SmCo3B2 (P6/mmm): calculated and measured properties

Lattice constant a: calculated: PBEsol 5.048 Å | lab: 5.079 Å (diffraction); 5.101 Å (298 K); 5.11 Å (diffraction)
Net moment: calculated: PBEsol+SOC 0.801 μB/atom; OFR2 0.997 μB/atom; WC 0.796 μB/atom; r2SCAN 1.032 μB/atom; PBEsol 0.798 μB/atom | lab: 0.03 μB (saturation moment per atom, powder, 4.2 K, magnetization in fields to 5 T); 0.0297 μB (saturation moment per atom)
Volume: calculated: PBEsol 10.64 Å³/atom; PET-OMat-S (machine-learned potential) 11.13 Å³/atom; MACE-MPA-0 (machine-learned potential) 11 Å³/atom; r2SCAN 10.99 Å³/atom | lab: 11.29 Å³/atom (diffraction); 11.29 Å³/atom (diffraction)
Lattice constant c: calculated: PBEsol 2.892 Å | lab: 2.991 Å (298 K); 2.995 Å (298 K); 3.031 Å (diffraction)